| compound | symmetry | system | method | atomic volume [Å³/atom] | observed |
|---|---|---|---|---|---|
| Zr2TiPtSe8 | P2/m | at 2 GPa | r2SCAN+rVV10 | 23 | - |
| Be2SnGePAs3 | P1 | at 1 GPa | PET-OMAD-S (machine-learned potential) | 20 | - |
| Zr$_{3}$Se$_{2}$Te$_{4}$ | P-3m1 | (0001) in-plane biaxial strain of -0.75% | LDA | 27 | - |
| In$_{2}$B$_{3}$N$_{5}$ | I-4m2 | under 8 GPa | PBEsol | 9 | - |
| NiAs-type IrSn | P63/mmc | +0.75% biaxial strain in the (11-20) plane | HSE06 | 19 | unstrained IrSn (P63/mmc): volume = 19.05 Å³/atom (diffraction) |
| VTe$_{3}$ | Cmcm | under 1 GPa | rev-vdW-DF2 | 24 | - |
| Zr$_{2}$GaB | R-3m | - | r2SCAN | 18 | - |
| Ti2W3Ni | C2 | at 8 GPa | r2SCAN | 15 | - |